- trigonal CSi₃ (P3m1), (112̄0) facet, 6.8 Å film: DFT-LDA ionization energy 4.8 eV
- hexagonal VWSe₂Te₂ (P6̄m2), arsenic atom occupying a tellurium lattice site, 1 in 8: rVV10 lattice constant a 3.450 Å, lattice constant c 13.63 Å, mean distance from the doped site to its 3 nearest neighbours 2.487 Å, change in volume per atom -1.699 %
- rock-salt ZrN (Fm-3m), (001) surface, 6.8 Å film: DFT (PBEsol) mean distance to the nearest neighbour 2.216 Å, distance between the film's outermost nuclei 4.708 Å, shortest distance between two atoms 2.148 Å
- Cu3Sn (P63/mmc), In substituting for Sn, 1 in 6: DFT (PBEsol) substitution energy 0.1 eV
- monoclinic CdCaCl₄ (C2/m): PBE+D3(BJ) lattice constant a 11.78 Å, lattice constant b 3.978 Å, lattice constant c 6.854 Å, density 3.104 g/cm³, mean distance to the nearest neighbour 2.677 Å, β of the conventional cell 101.2 °
- MnP-type NiSi (Pnma), (001) surface, 11.0 Å film: DFT (PBEsol) work function 4.5 eV; vs experiment: NiSi (Pnma): work function 4.82 eV
- orthorhombic Mo₃V (Cmmm), (010) facet, 6.6 Å film: DFT (PBE) density of states within about 0.2 eV of the Fermi level 1.086 states/eV per atom
- wurtzite InN (P63mc), (10-10) surface, 15.5 Å film: DFT (PBEsol) calculated smallest direct gap 0.210 eV; vs experiment: bulk InN (P63mc): band gap 0.7 eV (300 K, direct)
- chalcopyrite MgSiAs₂, neutral lithium in an interstitial position, 32-atom cell: DFT (r2SCAN) calculated widest gap near the Fermi level 1.373 eV, calculated gap between filled and empty levels 0.000 eV; vs experiment: undoped MgSiAs2 (I-42d): optical gap 1.83 eV (at an unstated temperature)
- 1T-SnSe2 (P-3m1), sheet, 1 layer: PBE+D3(BJ) electron affinity 5.2 eV; vs experiment: SnSe2 (P-3m1): electron affinity 5.18 eV (n-type)
- LiCrPBr (P3m1), (11-20) surface, 3.5 Å film: DFT (PBEsol) mean distance to the nearest neighbour 2.387 Å, distance between the film's outermost nuclei 2.366 Å, shortest distance between two atoms 2.233 Å
- rhombohedral ordered InSe₀.₅S₀.₅ (R3m), nanosheet, 4 layers: r2SCAN+D4 (remark: doubtful) ionization energy 5.8 eV